Simulation summary

Crystal & Space group & System & Functional & Result & lab value \\
\hline
Nb4CN3 & #10 & - & HSE06 & electronic DOS in a window of about ±0.2 eV centered on the Fermi energy 0.271 states/eV per atom & - \\
Hf2S & #194 & biaxially strained by -2.4% in the (10-10) plane & HSE12s+SOC & electronic DOS in a window of about ±0.2 eV centered on the Fermi energy 0.307 states/eV per atom; strain-induced change in total energy 21.19 meV/atom; mean in-plane stress σ∥ (positive = tensile) -7.158 GPa & - \\
LiBaGaBi2 & #119 & using the LiBaAlBi2 cell parameters & r²SCAN & electronic DOS in a window of about ±0.2 eV centered on the Fermi energy 0.029 states/eV per atom & - \\
HfAg3S4 & P-43m & - & mBEEF & electronic DOS in a window of about ±0.2 eV centered on the Fermi energy 0.732 states/eV per atom & - \\
Au3GeBi2 & #139 & - & r²SCAN & electronic DOS in a window of about ±0.2 eV centered on the Fermi energy 0.428 states/eV per atom & - \\
Cu2NiAl3 & #123 & - & PBEsol & electronic DOS in a window of about ±0.2 eV centered on the Fermi energy 0.227 states/eV per atom; direction-averaged Drude plasma frequency 6.487 eV; Drude ħω_p (ab-plane component) 6.499 eV; ħω_p,c 6.463 eV; directionally averaged resistivity–mean free path product 11.75 10⁻¹⁶ Ω m²; product of resistivity and electron mean free path in the ab plane 11.57 10⁻¹⁶ Ω m² & - \\
TiIr & Cmmm & +0.75% biaxial strain in the (001) plane & vdW-DF-C09 & electronic DOS in a window of about ±0.2 eV centered on the Fermi energy 0.774 states/eV per atom; mean Fermi velocity ⟨vF⟩ 3.658 10⁵ m/s; strain-induced change in total energy 2.260 meV/atom; mean in-plane stress σ∥ (positive = tensile) 3.378 GPa & - \\
MgZrRuAg & P4mm & on the lattice of MgZrRuRh & PBEsol & electronic DOS in a window of about ±0.2 eV centered on the Fermi energy 0.604 states/eV per atom; mean Fermi velocity ⟨vF⟩ 3.539 10⁵ m/s; direction-averaged Drude plasma frequency 4.535 eV; Drude ħω_p (ab-plane component) 4.330 eV; ħω_p,c 4.921 eV; directionally averaged resistivity–mean free path product 11.81 10⁻¹⁶ Ω m² & - \\
CoPt8 & #139 & biaxially strained by +1.5% in the (001) plane & LDA & electronic DOS in a window of about ±0.2 eV centered on the Fermi energy 1.501 states/eV per atom; spin polarisation of the electronic states near the Fermi level -34.96 %; highest spin magnetic moment among all atomic sites 2.025 μB & - \\
Zr4FePd & #123 & - & PBEsol & electronic DOS in a window of about ±0.2 eV centered on the Fermi energy 1.006 states/eV per atom; spin polarisation of the electronic states near the Fermi level 0.09 %; modulus of rigidity (Hill average) 40.47 GPa; Young's modulus E in the Hill approximation 110.0 GPa; C11 195.4 GPa; C12 77.74 GPa & - \\
bcc Na & - & -2.25% biaxial (111) strain at constant perpendicular cell length & PBEsol & electronic DOS in a window of about ±0.2 eV centered on the Fermi energy 0.447 states/eV per atom; mean Fermi velocity ⟨vF⟩ 10.80 10⁵ m/s; direction-averaged Drude plasma frequency 6.159 eV; Drude ħω_p (ab-plane component) 6.160 eV; ħω_p,c 6.155 eV; directionally averaged resistivity–mean free path product 13.53 10⁻¹⁶ Ω m² & unstrained Na (Im-3m): plasma energy = 5.7 eV (Drude fit to optical data), plasma energy = 5.7 eV (by fitting optical data) \\
In3NAs2 & #156 & under uniaxial strain of +3% in the [0001] direction, other dimensions fixed & optB88-vdW & electronic DOS in a window of about ±0.2 eV centered on the Fermi energy 0.152 states/eV per atom & - \\
Hf2TiN & #65 & - & HISS & electronic DOS in a window of about ±0.2 eV centered on the Fermi energy 0.377 states/eV per atom; mean Fermi velocity ⟨vF⟩ 4.545 10⁵ m/s & - \\
L12 PtPd3 & - & - & PBEsol & electronic DOS in a window of about ±0.2 eV centered on the Fermi energy 1.922 states/eV per atom; mean Fermi velocity ⟨vF⟩ 2.820 10⁵ m/s & - \\
VZrPtS6 & #156 & - & PBEsol & electronic DOS in a window of about ±0.2 eV centered on the Fermi energy 0.318 states/eV per atom; spin polarisation of the electronic states near the Fermi level 72.21 %; highest spin magnetic moment among all atomic sites 1.559 μB & - \\
SiGeS2Se2 & #164 & - & r2SCAN+rVV10 & electronic DOS in a window of about ±0.2 eV centered on the Fermi energy 0.131 states/eV per atom; modulus of rigidity (Hill average) 22.89 GPa; Young's modulus E in the Hill approximation 57.84 GPa; C11 152.0 GPa; C12 55.27 GPa; C13 9.75 GPa & - \\